DFT results

At the HSE06@PBE level, Cd₄TeSe₂S (P4̄2m) shows a theoretical band gap of 1.22 eV. According to HSE, the (110) surface of NbP (I41md) (3.5 Å film) has a theoretical band gap of 0.00 eV. In the lab, bulk NbP (non-centrosymmetric tetragonal, I41md) shows a band gap of 0 eV (metallic, no gap). According to WC, the (11-20) surface of Ga2NAs (P3m1) (7.3 Å film) has a theoretical band gap of 0.57 eV. At the GW (G0W0@PBE) level, CoBr₃ (cobalt(III) bromide) (P6₃/mcm) shows a theoretical band gap of 1.34 eV. At the HSE06@PBE level, the (010) surface of ottemannite Sn2S3 (Pnma) (5.7 Å film) shows a theoretical band gap of 2.40 eV. Experimentally, bulk Sn2S3 (Pnma) has a band gap of 1.09 eV. According to GGA-PBE, the (111) facet of C (carbon) (Fd3̄m) (H-capped slab of thickness 8.2 Å) (remark: doubtful) has a theoretical band gap of 5.07 eV. In experiments on bulk C (diamond, Fd-3m), the band gap is 5.6 eV (0 K). According to HSE06@PBE, the (010) facet of scotlandite (lead sulfite) (5.3-Å-thick slab) has a theoretical band gap of 4.39 eV. According to HSE06@PBE, the (11-20) surface of Cd2SeTe (R3m) (8.9 Å film) has a theoretical band gap of 2.07 eV. At the vdW-DF-cx level, the Ni₂AuSn (001) surface (Cmcm) (8.6-Å-thick slab) shows a theoretical band gap of 0.00 eV. According to HSE06@PBE, alpha-Ga2O3 (R-3c) has a theoretical band gap of 4.41 eV. Measurements on it find a band gap of 5.1 eV (α, corundum). According to optB88-vdW, the (010) facet of Cd₂SnO₄ (cadmium stannate) (Pbam) (5.1-Å-thick slab) has a theoretical band gap of 0.82 eV. According to GGA-PBE, the WMoN₂ (112̄0) surface (P6₃/mmc) (5.6-Å-thick slab) has a theoretical band gap of 0.00 eV. According to r²SCAN, WMo₄ (I4/m) has a theoretical band gap of 0.00 eV. At the HSEsol level, an atomically thin sheet of Ga₆Te₂SSe₃ shows a theoretical band gap of 2.46 eV. At the PBEsol+D3 level, InAlN₂ (P3m1) shows a theoretical band gap of 1.02 eV. In experiments on Al0.5In0.5N (alloy, wurtzite, P63mc), the optical gap is 2.56 eV (film, sputtered on sapphire, degenerate n-type 10^20-10^21 cm-3, Burstein-Moss shifted). At the PBE0@PBE level, the (11-20) surface of NaHFCl (R3m) (8.1 Å film) shows a theoretical band gap of 7.05 eV. At the GGA-PBEsol level, the In₂AlAs₃ (112̄0) surface (P3m1) (6.3-Å-thick slab) shows a theoretical band gap of 0.38 eV. According to HSEsol, HfPtSi (Pnma) has a theoretical band gap of 0.00 eV. According to PBE0@PBE, the MgCdSe₂ (110) surface (I4̄2d) (6.4-Å-thick slab) has a theoretical band gap of 3.65 eV. At the RPBE level, the NaAlGe (100) surface (P4/nmm) (6.3-Å-thick slab) shows a theoretical band gap of 0.00 eV. According to HSE, chalcopyrite lithium gallium telluride (I4̄2d) has a theoretical band gap of 2.52 eV. As measured, it has a band gap of 2.41 eV (chalcopyrite, single crystal, 298 K). At the GGA-PBEsol level, ZnAl₃C₃ (R3m) shows a theoretical band gap of 0.00 eV. According to LDA, the fcc platinum (001) surface (15.6-Å-thick slab) has a theoretical band gap of 0.00 eV. Measurements on bulk Pt (Fm-3m) find a band gap of 0 eV (a metal, no gap). According to PBE+D3(BJ), In₄Se₃S (Pm) has a theoretical band gap of 0.38 eV. According to LDA, AsP₃ (R3̄m) has a theoretical band gap of 0.00 eV. According to HSE06@PBE, the TlTaS₃ (010) surface (Pnma) (5.2-Å-thick slab) has a theoretical band gap of 2.26 eV. When bulk TlTaS3 (chain structure of edge-sharing double octahedra, Pnma) is measured, the band gap is 0.78 eV (powder, optical measurement). At the GGA-PBEsol level, the (11-20) surface of NiAs-type VP (P63/mmc) (12.4 Å film) shows a theoretical band gap of 0.00 eV. According to GGA-PBEsol, CaZn₂P₂ (P3̄m1) has a theoretical band gap of 0.72 eV. At the GGA-PBEsol level, Cu2TeSe (P-6m2) shows a theoretical band gap of 0.00 eV. At the HSE level, La₈O₄SeS₇ (P1) shows a theoretical band gap of 3.14 eV. At the HSE06@PBE level, the wurtzite lithium chloride (101̄0) surface (13.6-Å-thick slab) shows a theoretical band gap of 7.01 eV. Measurements on bulk LiCl (phase not stated) find a band gap of 9.4 eV (minimum gap). According to HSE, the NaCl-type tin selenide (001) surface (12.1-Å-thick slab) has a theoretical band gap of 0.85 eV. As measured, bulk SnSe (Pnma) has a band gap of 0.85 eV (300 K, infrared absorption edge).